Calculated properties

[PBE] LaScO3 (P3m1): theoretical E_gap = 3.5 eV; vs observed: LaScO3 (Pnma): band gap = 6.0 eV (onset of optical conductivity)
[PBEsol] MnFeTe2, sheet, +2% uniaxial strain in its plane, at right angles to a shortest lattice vector, other dimensions held: theoretical E_gap = 0.0 eV
[PW91] In2SeS, sheet, +0.5% biaxial strain in its plane: theoretical E_gap = 1.5 eV
[PBEsol] PbIn2ZrO6 (R32): theoretical E_gap = 1.8 eV
[r2SCAN] spinel CdCr2Se4: theoretical E_gap = 0.9 eV; vs observed: band gap = 1.3 eV (spinel, 298 K, approximate)
[HSE06] MnZn3SeTe3 (Amm2): theoretical E_gap = 1.9 eV
[PBE] BaTiV2O8 (I-4m2): theoretical E_gap = 1.6 eV
[PBEsol] ZnSiO3 (Imm2), +2.4% uniaxial strain along [100], other dimensions held: theoretical E_gap = 2.5 eV
[HSE06@PBE] In3GaO6 (R3): theoretical E_gap = 2.7 eV
[r2SCAN+D4] Ag3Au3Sb2 (R3m), at 8 GPa: theoretical E_gap = 0.0 eV
[PBE0@PBE] BaSrZr2O6 (P4/mmm): theoretical E_gap = 5.8 eV
[PBE] TaSi4C3Ge2 (P3m1): theoretical E_gap = 0.0 eV
[PBE] CuAu-ordered InGaP2 (P-4m2): theoretical E_gap = 0.8 eV; vs observed: InGaP2 (phase not stated): band gap = 1.86 eV (lattice-matched to GaAs; varies with ordering)
[LDA] cubic SrTiO3, -3% uniaxial strain along [001], other dimensions held: theoretical E_gap = 1.8 eV; vs observed: unstrained SrTiO3 (Pm-3m): band gap = 3.2 eV (298 K)
[PBE0@PBE] Ga2SeS (P-3m1), P-3m1 order with 17% unlike pairs: theoretical E_gap = 2.4 eV
[PBEsol] W2TiN3 (P-6m2): theoretical E_gap = 0.0 eV
[PBE] AgPd2AuSb2 (P3m1): theoretical E_gap = 0.0 eV
[HSE06@PBE] Y3Si6N11 (P4bm), -0.75% biaxial strain in the (110) plane: theoretical E_gap = 4.4 eV
[HSE06@PBE] InSbI6 (R3): theoretical E_gap = 2.0 eV
[GW (G0W0 from LDA)] NaBr (Fm-3m), on the lattice of AgBr: theoretical E_gap = 6.9 eV; vs observed: unstrained NaBr (Fm-3m): band gap = 7.4 eV
[PW91] Sn4SSeTe2 (Pm), -0.8% biaxial strain in the (001) plane: theoretical E_gap = 0.6 eV
[HSE06] SnGeSe2 (R-3m), +1.2% biaxial strain in the (0001) plane: theoretical E_gap = 0.0 eV
[GW (G0W0 from PBE)] W4S5Se3 (P1): theoretical E_gap = 1.2 eV
[HSE06] Ba2ZrSnO6 (Fm-3m): theoretical E_gap = 6.2 eV; vs observed: BaZr0.5Sn0.5O3 (alloy, Pm-3m): band gap = 4.2 eV (UV-vis diffuse reflectance at room temperature)
[MS2] TiScO3 (R3c): theoretical E_gap = 0.0 eV
[SCAN] TaW2N3 (P-3m1), at 9 GPa: theoretical E_gap = 0.0 eV
[GW (G0W0 from PBE)] ZrGeO4 (Cmmm): theoretical E_gap = 3.0 eV
[HSE06+D3(BJ)-ATM] LaAsO4 (I41/amd), at 8 GPa: theoretical E_gap = 6.2 eV
[PBE] In2AsSb (R-3m): theoretical E_gap = 0.0 eV; vs observed: InAs0.50Sb0.50 (alloy, zinc blende, F-43m): band gap = 0.11 eV (film, 5 K, magneto-infrared transmission)
[mBJ] MgZnO2 (C2/c): theoretical E_gap = 3.9 eV; vs observed: Mg0.5Zn0.5O (alloy): band gap = 4.5 eV (film)
[optB88-vdW] TiMoAl6 (C2/m): theoretical E_gap = 0.0 eV
[GLLB-SC] HfZrSn2S8 (C2/m), +1% uniaxial strain along [010]: theoretical E_gap = 1.2 eV